Computed values

CsCl-type MgPd in Pm-3m, (110) surface, 6.8 Å film
functional: GGA-PBEsol
work function φ: 3.88 eV

HfSi2Ti, thin (100)-oriented layer, thickness t ≈ 7 Å (ordered-cell indices), Ta substitution at the outermost Ti sites
functional: revPBE
work function φ: 3.57 eV

GeSiTi in C2/c, (001) slab, 6.5 Å slab
functional: GGA-PBEsol
work function φ: 4.01 eV

GeSb in Fm-3m, (001) slab, 11.4 Å slab
functional: optB88-vdW
work function φ: 4.79 eV

Ge2S3Se, phosphorus substituting for selenium in a sheet, sublattice concentration 1/6
functional: PBE+D3
remark: doubtful
work function φ: 5.94 eV

NbS2 in P6_3/mmc, two-dimensional (2D) nanosheet, 1 monolayer
functional: LDA
work function φ: 6.31 eV

RbSmTe2 in R-3m, (11-20) surface, 4.6 Å film
functional: GGA-PBEsol
work function φ: 4.64 eV

AuNiSb2 in P-3m1, (11-20) slab, 4.2 Å slab
functional: optB88-vdW
work function φ: 4.23 eV

GeSb2Se4 in R3m, two-dimensional (2D) nanosheet, 2-layer
functional: r²SCAN+rVV10
remark: doubtful
work function φ: 4.56 eV

CZn2 in P4_2/mnm, (001) slab, 6.6 Å slab
functional: optB86b-vdW
work function φ: 5.13 eV

Ag2CoCu in C2/m, (010) slab, 6.7 Å slab
functional: PW91
work function φ: 4.13 eV

2H-S2Ta, two-dimensional (2D) nanosheet, 3-layer
functional: WC
work function φ: 6.04 eV
experiment: S2Ta (P63/mmc): work function = 5.6 eV

AgCa in Cmcm, (100) slab, 6.2 Å slab
functional: GGA-PBE
work function φ: 3.27 eV

4Ha-NbSe2, two-dimensional (2D) nanosheet, 1 monolayer
functional: r²SCAN
work function φ: 5.70 eV
experiment: NbSe2 (P63/mmc): work function = 5.9 eV

Al2CoRu in P4/mmm, (110) slab, 6.2 Å slab
functional: r²SCAN
work function φ: 4.83 eV

PtTe in R-3m, two-dimensional (2D) nanosheet, 3-layer
functional: rev-vdW-DF2
work function φ: 4.78 eV

Ni2Pd in Immm, (100) slab, 5.3 Å slab
functional: GGA-PBE
work function φ: 4.56 eV

ReSSe in P-3m1, two-dimensional (2D) nanosheet, 4-layer
functional: optB88-vdW
work function φ: 4.47 eV

K4NiPt in R-3m, (11-20) slab, 8.0 Å slab
functional: GGA-PBEsol
remark: doubtful
work function φ: 2.23 eV

SeTeZr in P3m1, two-dimensional (2D) nanosheet, 1 monolayer
functional: GGA-PBEsol
remark: doubtful
work function φ: 5.00 eV

NiRuSi2 in P2_1, (001) slab, 9.1 Å slab
functional: GGA-PBE
work function φ: 4.47 eV

WMoSi4 in C2/m, (100) surface, 7.9 Å film
functional: GGA-PBEsol
work function φ: 4.52 eV

rock salt CHf in Fm-3m, (001) slab, 13.9 Å slab
functional: RPBE
work function φ: 3.71 eV
experiment: CHf (Fm-3m): work function = 3.3 eV (approximate value)

TiAg3 in Pm-3m, (111) surface, 4.7 Å film
functional: GGA-PBEsol
work function φ: 4.40 eV